* tetragonal USbTe (space group P4/nmm): LDA total magnetic moment per atom 0.83 μB per atom [measured: saturation moment per atom 0.6433 μB (2 K, vibrating-sample magnetometry)]
* orthorhombic gold indium antimonide Au4In3Sb (space group Pmm2): BLYP ΔHf -0.20 eV atom⁻¹